KLaMg2O4 [P4/mmm], -3% biaxial strain in the (001) plane; DFT (PBEsol) (remark: doubtful); direction-averaged hole mass mh (harmonic mean) 1.051 m_0
AlBN2 [P-4m2, No. 115], -2% biaxial strain parallel to (100); PBEsol+D3; calculated min. direct gap 2.662 eV
beta-NiZn [Pm-3m, No. 221]; PBE+rVV10L; volume 12.0 Å3/atom; vs lab value: volume 12.30 Å³/atom (diffraction)
SnGe6C [P3m1]; DFT (r2SCAN); ΔEf 0.25 eV per atom
Zn2SnGeO6 [R3]; GW (G0W0 from PBE); calculated electronic band gap 3.06 eV
NbSiC2 [P-4m2]; optB88-vdW; calculated electronic band gap 0.00 eV
wurtzite GaP [P63mc]; DFT (PBEsol) (remark: without LO-TO splitting); top zone-centre optical mode 366 cm-1; vs lab value: GaP (F-43m): highest zone-centre phonon 364.8 cm⁻¹ (far-infrared ellipsometry)
ordered Sc0.5In0.5N [R-3m, No. 166]; DFT (PBE); ΘD (elastic) 599.0 K
LiNiGa2 [Fm-3m, No. 225], with the lattice vectors of LiPtGa2; DFT (PBEsol); density of states within about 0.2 eV of the Fermi energy 0.310 states/eV per atom; ⟨vF⟩ 8.250 10⁵ m/s; highest spin magnetic moment among all atomic sites 0.000 Bohr magnetons
Ga3AlP2As2 [Cm], +1.5% uniaxial strain along [001]; PET-OMat-S+D3(BJ) (machine-learned potential); volume 21.7 Å3/atom
AgCuAs2S2 [Pmn2_1, No. 31], ε_[100] = -0.5%, uniaxial; PET-OMAD-S (machine-learned potential); ΔE vs. the undeformed cell 0.083 meV/atom; uniaxial stress σ (positive in tension) -0.259 GPa
Gd2AuSb4 [P-4m2, No. 115]; PW91; total magnetic moment per atom 2.03 μB/atom
ordered In0.5AlGa0.5O3 [R3, No. 146], +3% (0001) biaxial strain, out-of-plane dimension fixed; BLYP+D3(BJ); direction-averaged optical dielectric constant 4.168; long-wavelength refractive index n∞ averaged over polarisation directions 2.041; birefringence Δn (ne − no) -0.066
AgCuCl2 [R3m], at 3 GPa; DFT (PBE); unit-cell parameter a 3.758 Å; c-axis length 21.01 Å; ρ 4.696 g/cm3; mean NN distance 2.324 Å; minimum first-shell coordination distance d_min of Ag 2.478 Å; longest Ag bond length in the first coordination shell 2.599 Å
Si5Ge7 [Cm, No. 8], under 1 GPa pressure; DFT (PBEsol); longest Si bond length in the first coordination shell 2.408 Å; relative volume change -1.200 %
Fe2CoPd [P4/mmm, No. 123]; rVV10; DOS at EF 0.829 states/eV per atom; ⟨vF⟩ 3.058 10⁵ m/s; spin polarization P close to the Fermi level -65.74 %; highest spin magnetic moment among all atomic sites 2.742 Bohr magnetons
Ti2CO2 [I-4m2]; BLYP (remark: without LO-TO splitting); top zone-centre optical mode 719 cm-1
HfWO5 [Pmc2_1, No. 26]; DFT (PBE) (remark: doubtful: it includes the strain energy of another functional's geometry); ΔEf -2.47 eV per atom
MgSnO2 [P4mm, No. 99]; DFT (LDA); calculated electronic band gap 1.45 eV
CoPbH3 [Cmcm], at 4 GPa; rVV10; density of states within about 0.2 eV of the Fermi energy 0.421 states/eV per atom
Ca3FeGe2O8 [C2/c, No. 15]; PBE+U; highest spin magnetic moment among all atomic sites 3.740 Bohr magnetons
ordered Si0.5Ge0.5 [P3m1, No. 156]; Tersoff (force field); volume 21.3 Å3/atom
HfTa2MoC4 [R3m, No. 160]; DFT (r2SCAN); volume 11.2 Å3/atom
HfZrBi2Br2, sheet; MS2 (remark: doubtful: it includes the strain energy of another functional's geometry); ΔEf -0.60 eV per atom